Computed values

[CHGNet 0.3.0 (machine-learned potential)] rutile titanium dioxide, under an applied pressure of 7.5 GPa: atomic volume = 10.3 Å³/atom [experimental value: TiO2 (P42/mnm) at ambient pressure: volume = 10.38 Å³/atom (diffraction)]
[DFT-r2SCAN] wurtzite cadmium selenide, (112̄0)-plane biaxial strain: +1.6%: calculated direct band gap = 0.968 eV [experimental value: CdSe (P63mc): band gap = 1.75 eV (n-type)]
[DFT-r2SCAN] monoclinic Ti₅MoN₆ (C2/m, #12), -1.2% strain applied along the [001] axis: largest Mo–ligand distance in the first coordination shell = 2.182 Å, average transverse strain = 0.330 %
[CHGNet 0.3.0+D3(BJ) (machine-learned potential)] rhombohedral antimony telluride (R3̄m, #166), under an applied pressure of 1.5 GPa: atomic volume = 30.4 Å³/atom [experimental value: Sb2Te3 (R-3m) at ambient pressure: volume = 31.24 Å³/atom (diffraction)]
[DFT-PBE] NiCoZnSi (F-43m), at 6 GPa: cell parameter a = 5.644 Å, calculated density = 7.797 g/cm^3, mean nearest-neighbour distance = 2.444 Å, avg. NN distance at the Ni site (8 neighbors) = 2.444 Å
[DFT (LDA)] monoclinic zirconium titanate (P2₁, #4), +3% strain applied along the [010] axis: largest Zr–ligand distance in the first coordination shell = 2.203 Å, average transverse strain = -1.282 %
[r²SCAN+D3(BJ)] trigonal Cd₂Be₂S₃Te (P3m1, #156) (remark: doubtful: the gap is so narrow that the bands may be crossed or inverted): calculated direct band gap = 0.036 eV
[DFT-PBEsol] TiSnTe₄, 2D sheet: mean nearest-neighbour distance = 2.776 Å, thickness between the outermost atoms = 3.515 Å, cell parameter a = 3.806 Å, b-axis lattice constant = 6.954 Å, avg. NN distance at the Te site (3 neighbors) = 2.850 Å
[GW (G0W0@PBE)] tetragonal Ga₂AlP₂Sb (I4̄m2, #119): calculated direct band gap = 1.125 eV
[DFT-PBEsol] hexagonal bismuth phosphide (P6̄m2, #187): atomic volume = 24.2 Å³/atom
[DFT-PBE] rock-salt rubidium hydride (Fm3̄m, #225), (001)-plane biaxial strain: +1.5% (remark: doubtful: the differences between the cells may be largely numerical noise or rounding): m_e* = 0.49 m0
[rev-vdW-DF2] Sn2Ge2SSe3 (Pm), -1.2% uniaxial strain along [100]: strain energy = 0.299 meV/atom, axial stress under uniaxial loading (tensile positive) = -0.283 GPa
[DFT-PBE] tetragonal HfZrC₂ (P4/nmm, #129) (remark: doubtful: it includes the strain energy of another functional's geometry): ΔE_f = -0.96 eV atom⁻¹
[PET-OMat-S (machine-learned potential)] hexagonal La₂Mn₂I (P6̄m2, #187): atomic volume = 27.1 Å³/atom
[DFT-PBE] orthorhombic SnSiO₄ (Cmmm, #65), uniaxial ε_[100] = +1%, ε_⊥ = 0: mean nearest-neighbour distance = 1.864 Å, shortest Si–neighbor distance in the first coordination shell = 1.793 Å, largest Si–ligand distance in the first coordination shell = 1.880 Å
[r²SCAN+D4] gallium phosphide, 2D sheet, with the lattice vectors of GaAs: ionization potential (IP) = 5.54 eV
[DFT (LDA)] tetragonal Pb₂TiSnO₆ (P4/mmm, #123): directional harmonic mean hole mass ⟨1/m_h*⟩⁻¹ = 0.447 m0
[PBEsol+U] monoclinic nickel tungstate (P2/c, #13), -1.5% strain applied along the [001] axis (remark: doubtful): directional harmonic mean hole mass ⟨1/m_h*⟩⁻¹ = 1.595 m0
[DFT-PBEsol] monoclinic TiPtPd₂Si₄ (Pm, #6): ΔE_f = -0.58 eV atom⁻¹
[AM05] WC-type hafnium monosulfide: atomic volume = 16.6 Å³/atom
[HSE06@PBE] Hf2ZrS2Se4, sheet, +1% biaxial strain in its plane: EA = 4.63 eV
[SevenNet-0 (machine-learned potential)] orthorhombic Cd₃SeTe₂ (Imm2, #44): atomic volume = 34.2 Å³/atom
[DFT-PBEsol] orthorhombic In₃AlAs₄ (Pmmm, #47): density of states N(E) averaged over approximately E_F ± 0.2 eV = 0.368 states/eV per atom
[PET-OMat-S (machine-learned potential)] BaPbZrHfO6 (P4mm), at 5 GPa: atomic volume = 14.3 Å³/atom